DFT results

Q: What does r²SCAN give for In5GaP4Sb2 (C222, No. 21)?
A: The atomic volume is 27.6 Å^3/atom.

Q: What does r²SCAN give for Cd4Zn2SeS3Te2 (C2, No. 5)?
A: The atomic volume is 26.7 Å^3/atom.

Task: estimate the DD-PBE0 result for Ag2CdSiSe3Te (Cm) (-1.5% biaxial strain in the (100) plane).
Answer: calculated direct band gap 1.124 eV

Task: estimate the r²SCAN result for Rh3Ag2Sb (P-3m1, No. 164) ((0001)-plane biaxial strain: -1.2%).
Answer: εzz (z normal to the (0001) plane) 0.960 %

Q: What does AM05 give for Ca3ZnO4 (Pm-3m, No. 221) (remark: doubtful: the cell and its end members may not have kept one structure)?
A: The mixing enthalpy with respect to Fm-3m CaO and Fm-3m ZnO is 70.75 meV/atom.

Q: What does r²SCAN give for cubic zirconium(III) nitride ([111] axis strained uniaxially by +1.5%)?
A: The DOS within ~0.2 eV of EF is 0.327 states/eV per atom, the mean Fermi speed is 10.21 10⁵ m/s, the intraband plasma frequency ωp (isotropic average) is 8.764 eV, the ħω_p,ab is 8.754 eV, the c-axis unscreened plasma energy is 8.784 eV and the direction-averaged ρλ is 6.853 10⁻¹⁶ Ω m².
Experimentally, ZrN (Fm-3m) has a plasma energy of 8.08 eV (film, Drude-Lorentz fit to a published dielectric function), a plasma energy of 7.66 eV (film, 295 K, Drude-Lorentz fit to published optical spectra) and a plasma energy of 7.35 eV (film, 295 K, Drude-Lorentz fit to published optical spectra).

Task: estimate the rev-vdW-DF2 result for In4AlSb3As2 (Imm2, No. 44).
Answer: calculated electronic band gap 0.00 eV

Task: estimate the OFR2 result for Cs2RhClBr5 (I4mm, No. 107).
Answer: E_form -1.31 eV/atom